B3LYP gives jamesonite Pb4FeSb6S14 (remark: it relaxed far from the starting structure) a second-order elastic constant C33 of 24.2 GPa, a second-order elastic constant C44 of 13.5 GPa and a second-order elastic constant C66 of 6.9 GPa.
HSEsol predicts that spinel Co3S4 has an average volume per atom of 15 Å3/atom. Experimentally, it has a volume of 14.91 Å³/atom (diffraction).
MS2 predicts that rhombohedral Sb [R-3m] has a theoretical energy band gap of 0.0 eV. Measurements on Sb (amorphous) find a band gap of 0.1 eV.
G0W0 and the Bethe-Salpeter equation, for the lowest exciton, which may be dark or indirect gives monoclinic Pb2O3 [P2_1/c] (geometry optimized with r2SCAN) (remark: estimated for the indirect exciton, with the direct one at 2.07 eV) a theoretical Eg^opt of 1.97 eV.
rVV10 predicts that half-Heusler YPtSb has an a-axis length of 6.681 Å. Experimentally, YPtSb (F-43m) has a = 6.532 Å (powder).
BLYP gives gahnite (ZnAl2O4) a NAC-corrected ω_max at Γ of 778 1/cm.
PBEsol gives β-KBiSe2 a theoretical energy band gap of 1.1 eV. As measured, it has a band gap of 1.09 eV (powder, diffuse reflectance).
optB86b-vdW predicts that scheelite-type CaMoO4 (remark: without LO-TO splitting) has an ω_max(Γ) of 866 1/cm. When it is measured, the highest zone-centre phonon is 877 cm⁻¹ (Raman spectroscopy).